r²SCAN predicts that phosphorus at the sulfur position (PS) in AgCu2GaS4 (#121) (1 in 16) has a unit cell dimension a of 5.437 Å, a cell length c of 10.41 Å, an average distance from the impurity site to the 4 nearest atoms of 2.308 Å and a relative variation of the volume per atom of -0.035 %.
PET-OMat-S (machine-learned potential) gives a neutral germanium vacancy defect (VGe) (6-fold site) in Ge4HfNi6 (#187) (33-atom cell, from the pure elements) a formation energy E_f of 1.92 eV.
HSEsol predicts that a (100) slab of potassium cuprate(III) (KCuO2) (#63) (11.2 Å film) has a calculated bandgap energy of 2.27 eV.
r2SCAN+D3(BJ)-ATM gives the IrLi4O4 (101) surface (#87) (9.8 Å film) (remark: not the ground state) a calculated bandgap energy of 1.11 eV.
r2SCAN+D3(BJ) predicts that lanthanum at the yttrium position (LaY) in N2TaY (#62) (1 in 8) has a N(E) within ~0.4 eV of E_F of 0.205 states/eV per atom.
r²SCAN gives sulfur at the oxygen position (SO) (next to 2 Sb) in AlBa3O9Sb2 (#164) (1 in 18) a unit cell dimension a of 5.809 Å, a cell length c of 7.181 Å, an average distance from the impurity site to the 2 nearest atoms of 2.397 Å and a relative variation of the volume per atom of 4.096 %.
vdW-DF gives the AgAs2PdSr (100) surface (#129) (8.8 Å film) a work function Φ of 3.87 eV.
SOGGA gives AgCuIn2Te4 (#121) an E_f of -0.18 eV/atom.
GGA-PBEsol predicts that BaBeHP (#156) has a bulk elastic modulus of 64 GPa.
r2SCAN+SOC gives a neutral Zn-on-Mg antisite (site 1 of 2) in Mg4LaZn8 (C2/m) (26-atom cell) a N(E) within ~0.4 eV of E_F of 0.275 states/eV per atom.
r²SCAN gives a neutral S-on-Te antisite (site 2 of 2) in Pb4SSeTe2 (P2/m) (32-atom cell, from the pure elements) a formation energy E_f of -0.18 eV.
HSE predicts that the AsB2P (110) surface (#122) (11.5 Å film) has a calculated bandgap energy of 0.94 eV.
r²SCAN gives a neutral niobium vacancy defect (VNb) in Ir2NbW (#47) (32-atom cell) a mean radial displacement of the defect's first coordination shell (positive outward) of -0.047 Å and a maximum host-atom displacement of 0.224 Å.
HISS predicts that Ca2GeO6Si (#225) has a bulk elastic modulus of 242 GPa.
r²SCAN gives zinc at the indium position (ZnIn) (site 1 of 2) in In3Pd12Sn (#123) (1 in 6) an energy of substitution of 0.75 eV.
HSEsol gives the (001) surface of SiN2 (Pa-3) (11.1 Å film) a calculated bandgap energy of 4.77 eV.
HSEsol gives PtF4 (I41md) a volume of 12.8 A^3/atom. In experiments on PtF4 (Fdd2), the volume is 12.71 Å³/atom (293 K, diffraction).
GGA-PBEsol predicts that the MoTa3 (100) surface (#139) (6.9 Å film) has a surface formation energy of 2.79 J/m^2.
r²SCAN gives Hf2TiVN4 (R-3m) (remark: without LO-TO splitting) a highest Γ-point phonon frequency of 579 cm-1.
r²SCAN gives the (0001) surface of hexagonal Gd2O3 (P-3m1) (11.7 Å film) (remark: doubtful: it includes the strain energy of another functional's geometry) a surface formation energy of 0.87 J/m^2.
r2SCAN-L predicts that neutral antisite zirconium on the magnesium sublattice (ZrMg) (site 1 of 5) in CaMg14Zr (#123) (32-atom cell) has a N(E) within ~0.4 eV of E_F of 0.620 states/eV per atom.
GGA-PBEsol gives neutral interstitial nitrogen (N_i) in Al5InN3P3 (#156) (48-atom cell) a N(E) within ~0.4 eV of E_F of 0.140 states/eV per atom.
HSE predicts that a neutral aluminum vacancy defect (VAl) (next to 8 Co) in Al4Co3Ni (#123) (32-atom cell) has a highest spin moment of any atom of 1.052 μ_B.
HSE predicts that the (11-20) surface of BaFeO6I (P312) (5.2 Å film) (remark: not the ground state; doubtful: the cell isn't fully relaxed) has a calculated bandgap energy of 2.29 eV.